PtNiSi2 (Pmc21), -4.5% uniaxial strain along [001]; PBE; lattice constant a: 3.547 angstrom; b-axis length: 5.919 angstrom; c lattice constant: 5.164 angstrom; volumetric mass density: 9.493 g/cc; mean nearest-neighbour distance: 2.334 angstrom; shortest bond length from Ni to its first coordination sphere: 2.317 angstrom
CuInO₃ (R3m); PBEsol; lattice constant a: 3.401 angstrom; c lattice constant: 16.94 angstrom; volumetric mass density: 6.648 g/cc; mean nearest-neighbour distance: 1.934 angstrom
lithium indium diselenide (I4/mcm); LDA; theoretical minimum vertical band gap: 1.177 eV; vs measured: LiInSe2 (Pna21): band gap = 2.85 eV
CrPCl (P6̄m2); rev-vdW-DF2; magnetic moment: 0.8 μB/atom
Sb₂MnFeO₆ (R3); PET-OMat-S (machine-learned potential) (remark: not the ground state); cell volume per atom: 14 Å3/atom
CaPbPBr (Pmm2); AM05 (remark: without LO-TO splitting); highest Γ-point phonon frequency: 292 cm-1
Fe₆PdNi (P4/mmm), under biaxial strain of -4.5% in the (001) plane; PBEsol; out-of-plane strain normal to (001): 8.930 %
C15 ZrV2 (Fd-3m), -3.6% biaxial strain in the (001) plane; PET-OMAD-S (machine-learned potential); cell volume per atom: 16 Å3/atom; vs measured: unstrained ZrV2 (Fd-3m): volume = 17.01 Å³/atom (diffraction)
bismuth monobromide (C2/m); GW (G0W0@PBE) (remark: doubtful: the step to a band edge, which was taken from another method's bands, may not hold here); theoretical minimum vertical band gap: 1.426 eV
TiBiFe₂O₆ (R3), ε_[112̄0] = -2.25%, uniaxial; PET-OMat-S (machine-learned potential); E_strained − E_unstrained: 2.860 meV/atom; uniaxial stress (tension positive): -3.339 GPa
CoAg2Al2 (R-3m), spins alternating (0001) planes; WC; electronic DOS in a window of about ±0.4 eV centered on the Fermi energy: 0.537 states/eV per atom; maximum local spin moment: 0.548 μ_B
GaBN2 (P3m1); HSE06; theoretical band-gap energy: 4.8 eV
HfNbCN (P3m1); PET-OMat-S (machine-learned potential); incompressibility: 246 GPa
Na₃Au₃Sb₂ (R3̄m); PBE; cell volume per atom: 26 Å3/atom
1T-hafnium diselenide (P3̄m1), +3.6% [112̄0]/[0001] shear strain; GW (G0W0@PBE); theoretical band-gap energy: 0.8 eV; vs measured: unstrained HfSe2 (P-3m1): band gap = 1.1 eV
Pt₂Ag₂AlAs (P4mm), under biaxial strain of +0.5% in the (100) plane; PBEsol; cell volume per atom: 17 Å3/atom